## rhombohedral Eu2Ir3Pt (R-3m)
SOGGA results
average volume per atom: 18 A^3/atom

## rhombohedral GeHfO3 (R3m)
GGA-PBEsol results
average volume per atom: 14 A^3/atom

## Ti3Ge (Cmcm)
HSE results
theoretical band gap Eg: 0.0 eV

## monoclinic MnCoFe6Pd2Ni2 (Pm), superlattice period 1 + 1
AM05 results
remark: doubtful
average DOS within approximately ±0.4 eV of the Fermi level: 1.004 states/eV per atom
spin polarization ratio near the Fermi energy: -25.11 %
maximum local spin moment: 2.632 Bohr magnetons

## rhombohedral chromium dioxide (CrO2) (R3m)
r2SCAN+rVV10 results
photon energy at which the absorption coefficient reaches 10 μm⁻¹: 1.607 eV
R(589 nm): 51.52 %
n(589 nm): 5.296
imaginary refractive index (589 nm): 2.013
n(193 nm): 2.068
imaginary refractive index (193 nm): 1.929

## InHSe (P-1)
DFT-LDA results
remark: doubtful: it includes the strain energy of another functional's geometry
E_f: -0.3 eV atom⁻¹

## tetragonal silver gallium sulfide
GGA-PBEsol results
E_f: -0.5 eV atom⁻¹
experiment: formation enthalpy -302.8 kJ/mol, or -0.7846 eV/atom (298 K, EMF)

## orthorhombic indium monoselenide (InSe) (Pnnm)
r2SCAN+D4 results
average volume per atom: 27 A^3/atom

## B2 CoFe (Pm-3m)
GGA-PBEsol results
average DOS within approximately ±0.4 eV of the Fermi level: 0.895 states/eV per atom
spin polarization ratio near the Fermi energy: -64.91 %
maximum local spin moment: 2.715 Bohr magnetons
experiment: ordered moment 2.8 μB (for Fe, ordered alloy, approximate, neutron diffraction and magnetization)

## zinc metastannate (ZnSnO3), free-standing 2D crystal, bilayer, 0° twist, O atop Zn
HSE12s results
theoretical minimum vertical band gap: 0.502 eV

## A15 Ti3Pd
r2SCAN+rVV10 results
average DOS within approximately ±0.4 eV of the Fermi level: 1.251 states/eV per atom

## BaAu2Al2 (P4/nmm)
OFR2 results
R(589 nm): 66.72 %
imaginary refractive index (589 nm): 3.796
n(193 nm): 0.971
imaginary refractive index (193 nm): 1.716

## chromium sulfide chloride (CrSCl), free-standing 2D crystal, bilayer, 180° twist, Cl on top of Cr
HSE results
theoretical band gap Eg: 2.3 eV

## Cu3FeSe2S2 (P-42m), 2 + 2 superlattice
DFT-LDA results
E_f: -0.3 eV atom⁻¹

## hexagonal CsBaSb (P63/mmc)
HSE results
E_f: -0.9 eV atom⁻¹

## cubic MgNbFe2 (Fm-3m)
r²SCAN results
net magnetic moment μ: 1.1 μ_B/atom

## monoclinic K2AlRhSeS3 (Cm), superlattice period 2 + 2
PET-OMAD-S+D3(BJ) (machine-learned potential) results
E_f: -1.1 eV atom⁻¹

## orthorhombic Ca2CdZnSe4 (Pmm2)
r²SCAN results
orientationally averaged effective hole mass (harmonic average): 1.507 m_0

## tetragonal ZrNb2Mn (P4/mmm)
BEEF-vdW results
average volume per atom: 18 A^3/atom

## monoclinic CdHgRu4P2 (C2/m), superlattice period 2 + 2
r²SCAN results
E_f: -0.3 eV atom⁻¹

## tetragonal cadmium germanium nitride (CdGeN2) (I-42d)
DFT-LDA results
remark: doubtful
orientationally averaged effective hole mass (harmonic average): 0.307 m_0

## monoclinic HfLi2Au2Hg (Cm)
HSE results
average DOS within approximately ±0.4 eV of the Fermi level: 0.302 states/eV per atom

## tetragonal MgCu2SnTe4 (P-42m)
v2-sregTM results
average DOS within approximately ±0.4 eV of the Fermi level: 0.220 states/eV per atom

## monoclinic TaNbAsP (Pm), superlattice period 2 + 2
GGA-PBEsol results
theoretical band gap Eg: 0.0 eV

## tetragonal HfPd (P4/nmm)
PBEsol+SOC results
remark: doubtful: it includes the strain energy of another functional's geometry
E_f: -0.6 eV atom⁻¹
experiment: HfPd (Cmcm): formation enthalpy -134.8 kJ/mol, or -0.6986 eV/atom (high-temperature mixing calorimetry at 1400 K)

## hexagonal PbMgSeTe (P63mc)
r²SCAN results
E_f: -0.8 eV atom⁻¹

## tetragonal ZrPdPtSi2 (I-4m2)
PET-OMAD-S (machine-learned potential) results
average volume per atom: 16 A^3/atom

## CoNi3S4 (P-43m)
rVV10 results
E_f: -0.4 eV atom⁻¹

## rhombohedral Mg2PdCu3 (R-3m)
r²SCAN results
lattice constant a: 4.867 Å
c: 12.90 Å
density: 6.507 g/cm^3
mean NN distance: 2.599 Å
Pd–neighbour distance averaged over the 12 closest atoms: 2.715 Å

## orthorhombic Mg3ZnSe2S2 (Cmm2), superlattice period 1 + 1
vdW-DF2 results
median optical transition energy E_med: 5.896 eV

## tetragonal Co2Ir2Rh (P4/m), superlattice period 1 + 1
PET-OMat-S (machine-learned potential) results
shear modulus (VRH average): 141.9 GPa
VRH Young's modulus: 347.1 GPa
Poisson's ratio (Hill): 0.223
longitudinal sound speed in the polycrystalline material: 5.072 km s⁻¹
polycrystalline shear wave velocity: 3.028 km s⁻¹
Debye characteristic temperature from elastic data: 424.5 K

## orthorhombic TiWSi2O8 (Imm2), superlattice period 1 + 1
DFT-LDA results
net magnetic moment μ: 0.0 μ_B/atom